First-principles data

crystal  symmetry  case  theory  remark  maximum zone-center phonon frequency (no LO-TO splitting) [cm^-1]  measured
rhombohedral AlGaS₃  R3c, no. 161  -  PET-OMat-S (machine-learned potential)  without LO-TO splitting  369  -
zincblende Si₀.₅Ge₀.₅  -  -1.2% equibiaxial strain in (110)  PET-OMAD-S (machine-learned potential)  without LO-TO splitting  413  Si0.5Ge0.5 (diamond-type random alloy, Fd-3m): highest zone-centre phonon 490 cm⁻¹ (film, 300 K, Raman scattering)
tetragonal TaSiC₂  P4̄m2, no. 115  -  DFT (PBE)  without LO-TO splitting  710  -
SnS  -  freestanding sheet, biaxial in-plane strain ε = -1.5%  DFT (r2SCAN)  doubtful: it relaxed to a cell whose proportions differ from the given one's by over 8%; without LO-TO splitting  313  -
rhombohedral Cd₄ZnSe₄Te  R3m, no. 160  -  MACE-MPA-0+D3(BJ) (machine-learned potential)  without LO-TO splitting  213  -
GaN  -  -  DFT (LDA)  without LO-TO splitting  698  highest zone-centre phonon 692 cm⁻¹ (300 K, inelastic x-ray scattering)
monoclinic RhCo₂  C2/m, no. 12  -  MACE-MPA-0 (machine-learned potential)  without LO-TO splitting  243  -
Al4PAs2Sb  R3m  +0.5% uniaxial strain along [0001]  MACE-MPA-0 (machine-learned potential)  without LO-TO splitting  404  -
hexagonal ordered Si₀.₂₅Ge₀.₇₅  P6̄m2, no. 187  -1% strain applied along the [11̄00] axis  MACE-MPA-0 (machine-learned potential)  without LO-TO splitting  394  -
rhombohedral TiTaCSi  R3m, no. 160  -  PET-OMat-S (machine-learned potential)  without LO-TO splitting  648  -
tetragonal CaCu₂O₂  I4₁/amd, no. 141  -  DFT (PBE)  without LO-TO splitting  601  -
orthorhombic BaSr₂Ti₃O₉  Cmmm, no. 65  -  rigid-ion Morse (force field)  without LO-TO splitting  725  -
AuScCl4  C2/m  at 1.5 GPa  PBE+D3(BJ)  without LO-TO splitting  317  -
trigonal GeSi₅  P3m1, no. 156  +2.25% equibiaxial strain in (0001)  GFN1-xTB (tight binding)  without LO-TO splitting  418  -
rhombohedral GePb₂C₂  R3m, no. 160  -  PET-OMAD-S (machine-learned potential)  without LO-TO splitting  707  -
zinc-blende InP  F-43m  -3% uniaxial strain along [110]  PET-OMat-S (machine-learned potential)  without LO-TO splitting  292  unstrained InP (zincblende, F-43m): highest zone-centre phonon 308.2 cm⁻¹ (4.2 K, quoted from earlier work)
orthorhombic ordered Si₀.₅Sn₀.₅  Pmma, no. 51  -  PET-MAD-S 1.6 (machine-learned potential)  without LO-TO splitting  428  -
B2 NiGa  Pm3̄m, no. 221  -  DFT (PBE)  without LO-TO splitting  197  -
rhombohedral W₄CoCu  R3̄m, no. 166  -  EAM (force field)  doubtful: it relaxed to a cell whose proportions differ from the given one's by over 8%; without LO-TO splitting  260  -
WMoS₂Se₂  -  freestanding sheet  DFT (r2SCAN)  without LO-TO splitting  407  -
tetragonal Hf₂WC₃  I4/mmm, no. 139  -  DFT (r2SCAN)  without LO-TO splitting  694  -
zincblende ZnO  -  -1% equibiaxial strain in (111)  PBEsol+D3(BJ)  without LO-TO splitting  421  ZnO (P63mc): highest zone-centre phonon 552 cm⁻¹ (the silent B1 mode, at 10 K, by inelastic neutron scattering, on a single crystal)
tetragonal Cd₆RuPtC₂  P4/mmm, no. 123  -  MACE-MPA-0 (machine-learned potential)  without LO-TO splitting  500  -
trigonal ordered CdS₀.₂₅Se₀.₇₅  P3m1, no. 156  -  Stillinger-Weber (force field)  without LO-TO splitting  359  -
cubic ZrO2  Fm-3m  at 12 GPa  PET-OMAD-S (machine-learned potential)  without LO-TO splitting  601  ZrO2 (monoclinic, P21/c) at ambient pressure: highest zone-centre phonon 753 cm⁻¹ (powder, Raman spectroscopy)
tetragonal TlInSe₂  -  -  SevenNet-l3i5 (machine-learned potential)  without LO-TO splitting  210  -
orthorhombic MgCdHg₂S₄  Pmm2, no. 25  -  PET-MAD-S 1.6 (machine-learned potential)  without LO-TO splitting  345  -
rhombohedral ordered Mg₀.₅Zn₀.₅O  R3̄m, no. 166  +1.5% biaxial strain in (0001), no Poisson relaxation  rigid-ion Morse (force field)  without LO-TO splitting  681  -
tetragonal Co₂Cu  I4/mcm, no. 140  -  MACE-MPA-0 (machine-learned potential)  without LO-TO splitting  370  -
tetragonal Na₂SrSiS₄  I4̄2m, no. 121  -  PET-MAD-S 1.6 (machine-learned potential)  without LO-TO splitting  499  -
B2 RuAl  -  uniaxial ε_[001] = +2.4%, ε⊥ = 0  DFT (PBE)  without LO-TO splitting  297  -
trigonal CaMg₂Bi₂  P3̄m1, no. 164  -  PET-OMat-S (machine-learned potential)  without LO-TO splitting  224  -